DFT results

Compound; Space group; Case; Method; Remark; Result; observed
Cd6S5Se; #25; -; HSE06; -; computed smallest direct gap 1.874 eV; -
GaAl2P2As; P3m1; at 2 GPa; PBE0-1/3; -; computed smallest direct gap 3.943 eV; -
Al3PAsSb; #8; -; LDA; -; computed smallest direct gap 0.705 eV; -
ZrPbO4; #65; -; RS-DDH; -; computed smallest direct gap 2.492 eV; -
CsYCdCl6; #149; keeping the CsYCdBr6 lattice; HSE06; -; computed smallest direct gap 5.213 eV; -
GaAl2N3; I-4m2; -1% biaxial strain in the (001) plane; HSE06@PBE; -; computed smallest direct gap 4.630 eV; GaAl2N3 (alloy, P63mc): band gap = 4.87 eV (film, optical transmittance and reflectance)
ordered Mg0.5Zn0.5O; #59; (100)-plane biaxial strain: +0.75%; HSE06; -; computed smallest direct gap 4.629 eV; Mg0.5Zn0.5O (alloy, P63mc): band gap = 4.5 eV (film)
In2Al2P3As; #115; -; rSCAN; -; computed smallest direct gap 1.533 eV; -
cuprite (Cu2O); -; -; optB88-vdW; -; computed smallest direct gap 0.576 eV; band gap = 2.0 eV (bulk)
scheelite-type CaMoO4; -; uniaxial strain ∥ [110]: +3%, transverse dimensions constant; HSE06; -; "computed smallest direct gap 5.050 eV; energy relative to the unstrained cell 4.493 meV/atom; uniaxial stress, positive in tension 3.395 GPa"; unstrained CaMoO4 (I41/a): band gap = 3.87 eV (powder, optical band gap)
CsRbTeF6; #143; (0001)-plane biaxial strain: +1%; HSE06; -; computed smallest direct gap 6.294 eV; -
MgCd2S3; #36; -; HSE06; -; computed smallest direct gap 2.969 eV; -
CsInS2; R-3m; -; HSE06; -; computed smallest direct gap 3.127 eV; -
ordered AlP0.5Sb0.5; #160; at 1 GPa; GLLB-SC; -; computed smallest direct gap 1.333 eV; -
CdZn4Se4Te; #160; (11-20)-plane biaxial strain: -0.8%; M08-HX; -; computed smallest direct gap 3.204 eV; -
LaScN2; #160; -; HSE03; -; computed smallest direct gap 0.606 eV; -
ordered MgSe0.5Te0.5; #160; -; WC; -; computed smallest direct gap 1.645 eV; -
tetragonal CHN; -; at 1.5 GPa; DD-RSH-CAM; -; computed smallest direct gap 11.19 eV; -
Ca2AlGaSb2O10; #5; -; HSE06; -; computed smallest direct gap 4.649 eV; -
CdHgC4N4S4; #82; -; HSE06; -; computed smallest direct gap 3.729 eV; band gap = 3.27 eV
CsLiCdS2; #119; -; RS-DDH; -; computed smallest direct gap 3.647 eV; -
zinc-blende AlAs; F-43m; +1% biaxial strain in the (111) plane, other dimensions held; HSE06; -; computed smallest direct gap 2.658 eV; unstrained AlAs (F-43m): smallest direct gap = 3.0 eV (approximate)
Br2ICl; C2/m; +3% biaxial strain in the (001) plane, other dimensions held; HSE06+D3; -; "computed smallest direct gap 2.305 eV; energy relative to the unstrained cell 2.896 meV/atom; mean in-plane stress, positive in tension 0.439 GPa"; -
AlB2N2P; #119; -1.5% strain applied along the [110] axis; sX-LDA; -; computed smallest direct gap 1.873 eV; -
CdGaSbSe; #160; -; r2SCAN0; -; computed smallest direct gap 1.724 eV; -
Pb4S2SeTe; I-4m2; at 1 GPa; HISS; -; computed smallest direct gap 0.515 eV; -
In4AlGaP2As4; #8; +1.5% (001) biaxial strain, out-of-plane dimension fixed; HSE06; -; "computed smallest direct gap 0.724 eV; energy relative to the unstrained cell 5.701 meV/atom; mean in-plane stress, positive in tension 2.294 GPa"; -
B2PSb; R3m; +4.5% biaxial strain in the (11-20) plane; r2SCAN50; -; computed smallest direct gap 3.604 eV; -
PdAl2F6; Fm-3m; on the lattice of PdTl2F6; PBEsol; doubtful: two programs disagree under PBEsol; computed smallest direct gap 0.680 eV; -
NaAuSnSe2; #13; -; HSE06; -; computed smallest direct gap 2.180 eV; -
SnSi4C5; I-4; -; HSEsol; -; computed smallest direct gap 2.950 eV; -
AuInTe2; #1; -; r2SCAN+SOC; -; computed smallest direct gap 1.120 eV; -